{"compound": "monoclinic LaTaO4", "space_group": "P21/c", "method": "HSE06 hybrid DFT", "remark": "doubtful: it includes the strain energy of another functional's geometry", "formation energy [eV/atom]": -3.41}
{"compound": "ferroelectric LiTaO3", "space_group": "R3c", "measured": "formation enthalpy = -1416 kJ/mol (rhombohedral, powder, 298 K, oxide melt solution calorimetry with thermochemical cycle)", "method": "DFT-LDA", "formation energy [eV/atom]": -3.15}